Simulation summary

ruthenium nickel silicide (RuNi7Si4) in P-3m1, trigonal by PET-OMat-S (machine-learned potential) -> bulk modulus 212 GPa
intermetallic Hf2ZrV in Imm2, orthorhombic, -1% (001) biaxial strain by DFT-PBE -> density of states within about 0.2 eV of the Fermi level 1.347 states/eV per atom, mean Fermi velocity 2.276 10⁵ m/s, spin polarisation near the Fermi level -29.88 %, largest spin moment on one atom 1.311 μB, energy relative to the unstrained cell 1.021 meV/atom, mean in-plane stress, positive in tension -0.792 GPa
intermetallic Ru9Rh in P-6m2, hexagonal, -3% biaxial strain in (0001), no Poisson relaxation by SevenNet-0 (machine-learned potential) -> energy relative to the unstrained cell 48.42 meV/atom, mean in-plane stress, positive in tension -20.30 GPa
Zn2SSe in P3m1, trigonal by DFT-PBE -> lowest optical phonon at the zone centre (negative if imaginary) 59.33 cm⁻¹, mean electronic relative permittivity 6.495
Rb4PF in P-6m2, hexagonal by RPBE -> electron effective mass 0.23 m_e
intermetallic FeAu7 in Fm-3m, cubic by PET-OMat-S (machine-learned potential) (remark: not the ground state) -> shear modulus (Hill average) 13.91 GPa, Young's modulus (Hill average) 40.36 GPa, elastic constant C11 145.7 GPa, elastic constant C12 131.1 GPa, elastic constant C44 21.40 GPa, Poisson's ratio (Hill average) 0.451
intermetallic LiPd2Sn in Fm-3m, cubic by DFT-PBE -> density of states within about 0.2 eV of the Fermi level 0.412 states/eV per atom, mean Fermi velocity 8.450 10⁵ m/s, shear modulus (Hill average) 22.94 GPa, Young's modulus (Hill average) 64.26 GPa, elastic constant C11 114.6 GPa, elastic constant C12 104.6 GPa
CsMnBO3 in P213 by PBE+U -> magnetic moment 0.0 μB/atom
hafnium tungsten oxide (HfWO5) in Amm2, orthorhombic by vdW-DF-cx -> theoretical band gap 0.0 eV
Ti2Pt2GeSi in P-4m2, tetragonal by DFT (LDA) -> lowest optical phonon at the zone centre (negative if imaginary) 114.6 cm⁻¹
scandium gallium aluminum nitride (ScGaAl2N4) in Cm, monoclinic by DFT-r2SCAN -> electron effective mass 0.30 m_e
barium titanium vanadium oxide (Ba2TiVO6) in C2/c, monoclinic by PBE+U -> formation energy -3.2 eV/atom
KAlSTe in Pmm2, orthorhombic, pressurized to 4.5 GPa by DFT-r2SCAN -> theoretical band gap 0.3 eV
intermetallic InPb in Pm-3m, cubic, fixed LiPb cell by DFT-PBEsol -> density of states within about 0.2 eV of the Fermi level 0.430 states/eV per atom, mean Fermi velocity 14.58 10⁵ m/s, elastic constant C11 127.3 GPa, elastic constant C12 147.0 GPa, elastic constant C44 49.73 GPa
gallium aluminum nitride (Ga5AlN6) in Cm, monoclinic, +2.4% biaxial strain in (001), no Poisson relaxation by DFT-PBE -> hole mass (harmonic mean over directions) 0.407 m_e, energy relative to the unstrained cell 17.54 meV/atom, mean in-plane stress, positive in tension 9.577 GPa
cubic SrZrO3 in Pm-3m, at 6 GPa by DFT-PBEsol -> volume 14 Å³/atom [measured: SrZrO3 (Pnma) at ambient pressure: volume = 13.79 Å³/atom (diffraction)]
Cd4SeTe3 in Cm, monoclinic, +2.4% (100) biaxial strain by mBJ -> electron effective mass 0.16 m_e
NaBiS2 in R-3m by DFT-PBEsol -> lowest optical phonon at the zone centre (negative if imaginary) 92.32 cm⁻¹
Nb6SiAs in Pm-3 by MACE-MPA-0 (machine-learned potential) -> longitudinal speed of sound in a polycrystal 6.181 km/s, transverse speed of sound in a polycrystal 3.346 km/s, elastic Debye temperature 432.3 K
hafnium vanadium nitride (HfVN2) in P-3m1, trigonal by DFT-r2SCAN -> theoretical band gap 0.0 eV
HfPtSe2Te2, two-dimensional (2D) nanosheet by HSE06@PBE (remark: doubtful) -> electron affinity 4.5 eV
Ga3AlP2As2 in Cm, monoclinic, +1.5% uniaxial deformation along [001] by DFT-PBE (remark: doubtful) -> mean electronic relative permittivity 11.45, long-wavelength refractive index (mean over directions) 3.384
AuGaSeTe in R3m, rhombohedral by SevenNet-0 (machine-learned potential) -> formation energy -0.3 eV/atom
cubic perovskite PbMoO3 in Pm-3m, cubic by DFT-PBE -> density 8.991 g/cm³, mean distance to the nearest neighbour 2.175 Å, lattice constant a 4.018 Å, mean distance from the Pb site to its 12 nearest neighbours 2.841 Å [measured: a = 3.999 Å (neutron powder diffraction at room temperature)]
ruthenium platinum nickel germanide (Ru3PtNi3Ge4) in P3m1, trigonal, -2.25% biaxial strain in (0001), no Poisson relaxation by MACE-MPA-0 (machine-learned potential) -> energy relative to the unstrained cell 23.65 meV/atom, mean in-plane stress, positive in tension -12.60 GPa
InGa3Te4 in P3m1 by SevenNet-l3i5+D3(BJ) (machine-learned potential) (remark: without LO-TO splitting) -> highest zone-center phonon 255 cm-1
cubic BaZrO3 by DFT-HSE06 -> theoretical band gap 4.7 eV [measured: band gap = 5.1 eV (powder, UV-vis diffuse reflectance)]
intermetallic WCu in Pmma, orthorhombic by DFT-PBEsol -> theoretical band gap 0.0 eV
NaLi3V2F12 in P1 by PBE+U -> formation energy -3.1 eV/atom
indium fluoride (InF3) in Pm-3m, cubic, -1% (110) biaxial strain by DFT (LDA) (remark: doubtful; without LO-TO splitting) -> highest zone-center phonon 612 cm-1
In3GaNAs3 in Pmm2, orthorhombic by DFT-PBEsol -> formation energy -0.1 eV/atom
HfW in Pm-3m, +2.4% biaxial strain in the (110) plane, other dimensions held by DFT-PBEsol -> theoretical band gap 0.0 eV